First-principles data

With the study of a defect in HSE06 (with r2SCAN's lattice and size correction), we obtain for Na at an interstitial site (Naᵢ) in Bi3 Ga5 O12 in Ia-3d, cubic a depth of the defect donor level from the conduction band edge (HSE06 hybrid functional) of 0.98 eV, an acceptor transition level of the defect above the valence band maximum (HSE06) of 3.43 eV and a min(E_T − E_V, E_C − E_T) for the deepest defect level in HSE06 of 0.98 eV.

With QSGW, we obtain for Mo3 O8 Zn2 in P6₃mc, hexagonal a lowest direct quasiparticle bandgap at the QSGW level of 3.51 eV. As measured, it has a smallest direct gap of 1.9 eV (single crystal, photoelectrochemical photocurrent spectrum).

Calculations on a neutral missing O atom (v_O) in O7 Pa2 Pb2 in Fd-3m, cubic (at the O-rich extreme) with DFT-r2SCAN yield a defect formation enthalpy ΔH_f of 0.7 eV.

With DFT-r2SCAN, we obtain for the Re1 Ru3(10-10) surface in P6₃/mmc, hexagonal a work function Φ of 4.7 eV.

With DFT-r2SCAN, we obtain for the (10-16) surface of Cu2HfGa in P63/mmc a work function Φ of 4.1 eV.

With r2SCAN+rVV10, we obtain for strontium imide (SrNH) in Pnma, orthorhombic (remark: with most of the surface rearranged) an elongation of the equilibrium morphology of 1.43, a degree of flatness of the equilibrium particle shape of 1.051, a fraction of the Wulff shape covered by the predominant {hkl} family of 75 %, a Wulff-shape surface energy Σγ_hkl A_hkl/ΣA_hkl of 0.43 J m-2, a ΔE_f (5 nm particle) of -0.816 eV atom⁻¹ and an equilibrium morphology sphericity of 0.79.

With r2SCAN+U+rVV10, we obtain for the B-phase vanadium dioxide(010) surface a specific surface energy of 1.0 J m-2.

With the study of adsorption in BEEF-vdW (on RPBE's structures), we obtain for the Ta₂AlC MAX phase(0001) surface a BEEF-vdW ensemble uncertainty in the H adsorption energy of 0.08 eV.

With derived from HSE06, and from the study of doping limits (r2SCAN+rVV10, against HSE06's band edges), we obtain for Hg3In2Se6 in R3 a width of the Fermi-level window between the doping limits of 0.44 eV.

With r2SCAN+rVV10, against HSE06's band edges, we obtain for Mg-site Li (Li_Mg) in ordered Mg₀.₅Zn₀.₅Se in P-4m2, tetragonal a distance of the deepest charge transition level from the closer band edge of 0.61 eV and an acceptor energy level E_A measured from the top of the valence band of 0.61 eV.

Calculations on Br2 Se1 Sr2 in P-3m1, trigonal with a fit to the RPA's screening (on r2SCAN's bands) yield a screening wavenumber of 1.19 Å⁻¹.

Calculations on a (011) slab of calcium thiogallate (CaGa₂S₄) in Cccm, orthorhombic with DFT-r2SCAN yield a specific surface energy of 0.2 J m-2.

With the study of doping limits (r2SCAN, against HSE06's band edges), we obtain for Ga2 Ge1 N4 Zn1 in Pmn2₁, orthorhombic a p-type doping limit above the VBM of 1.79 eV, an n-type Fermi-level pinning position below the conduction band edge of 0.46 eV and a larger of the n-type and p-type doping limits of 1.79 eV.

With r2SCAN, against HSE06's band edges, we obtain for Al-site Cr (Cr_Al) in zinc-blende aluminum phosphide a donor CTL below the CB minimum of 1.42 eV, an acceptor energy level E_A measured from the top of the valence band of 1.68 eV, a distance of the deepest charge transition level from the closer band edge of 0.87 eV, a defect emission peak energy of 1.15 eV and a classical capture barrier of 1.18 eV.

Calculations on a neutral missing Ba atom (v_Ba) in Ba8 Pt5 in Amm2, orthorhombic with DFT-r2SCAN yield a net magnetic moment of the vacancy supercell relative to the pristine supercell of 0.00 μB.

Calculations on Ba15 P48 Ti1 in P1, triclinic with r2SCAN+rVV10 yield a ΔE_f of -0.8 eV atom⁻¹.

Calculations on a (0001) slab of cadmium pertechnetate (CdTc₂O₈) in P-3m1, trigonal with r2SCAN+rVV10 yield a CBM depth below vacuum (semi-local functional) of 5.45 eV and an IE (semilocal DFT) of 9.11 eV.

Calculations on the B2 Ir3 Sm1(11-21) surface in P6/mmm, hexagonal (slab: large) with DFT-r2SCAN yield a r2SCAN-calculated adsorption energy E_ads for H₂O of -1.15 eV, a r2SCAN-calculated adsorption energy E_ads for NH₃ of -1.25 eV and an adsorption energy of H₂O relative to that of NH₃ at the r²SCAN level of 0.098 eV.

With DD-r2SCANH with spin-orbit coupling, we obtain for sulvanite-type copper tantalum sulfide in P-43m, cubic an offset of the lowest direct gap above the band gap computed with DD-r²SCANH of 0.53 eV.

Calculations on Fe at an interstitial site (Feᵢ) in Ag1 Ge1 P3 Si1 in Cm, monoclinic with the study of a defect (r2SCAN, against HSE06's band edges) yield a formation energy of the defect with the Fermi level at mid-gap, under growth conditions that favour it of 2.92 eV.

Calculations on ordered Mg₀.₁₈₇₅Hg₀.₀₆₂₅Zn₀.₇₅Te in I-4m2, tetragonal with HSEsol yield a ΔE_f of -0.6 eV atom⁻¹.

With r2SCAN+rVV10, we obtain for La2Pd2In in P4/mbm a ΔE_f of -0.9 eV atom⁻¹.

Calculations on CuCd2AlSe4 in I-42m with r2SCAN+rVV10 yield a net spin moment of 0.0 μB per atom.

With r2SCAN+rVV10, we obtain for Au1 Mg1 Zn1 in Cmcm, orthorhombic an elongation of the equilibrium morphology of 1, a degree of flatness of the equilibrium particle shape of 1.234, a fraction of the Wulff shape covered by the predominant {hkl} family of 37 %, a Wulff-shape surface energy Σγ_hkl A_hkl/ΣA_hkl of 1.15 J m-2, a ΔE_f (5 nm particle) of -0.241 eV atom⁻¹ and an equilibrium morphology sphericity of 0.94.

With r2SCAN+rVV10, we obtain for AlSbO4 in Cmmm an average volume per atom of 10 Å^3/atom.

Calculations on the (001) surface of Zr2Ge in I4/mcm with DFT-r2SCAN yield a specific surface energy of 2.0 J m-2.

With DFT-r2SCAN, we obtain for the (112) surface of Y2Co2Cu in Immm a work function Φ of 3.3 eV.

Calculations on Ge1 Mg4 N4 in P-1, triclinic with DFT-r2SCAN yield a bulk modulus B of 135 GPa.

With DFT-r2SCAN, we obtain for a neutral missing O atom (v_O) in Ge1 O8 Zr3 in I-42m, tetragonal (at the O-rich extreme) a defect formation enthalpy ΔH_f of 4.4 eV.

Calculations on Cl1 Ga1 Te1 in Pnnm, orthorhombic with r2SCAN+rVV10 yield a density ρ of 4.49 g/cm3, a ΔE vs. competing phases of -52 meV atom⁻¹ and a cohesive energy (E_coh) of 3.16 eV atom⁻¹. As measured, Cl1 Ga1 Te1 (phase not stated) has a density of 4.17 g/cm³.

Calculations on the (101) surface of CeCoAl4 in Pmma with DFT-r2SCAN yield a specific surface energy of 1.5 J m-2.

With DFT-r2SCAN, we obtain for Ta24W7Bi in Fm-3m a density ρ of 17.21 g/cm3, a ΔE vs. competing phases of 63 meV atom⁻¹, a cohesive energy (E_coh) of 7.78 eV atom⁻¹ and a DOS(E_F) of 0.91 per eV per atom.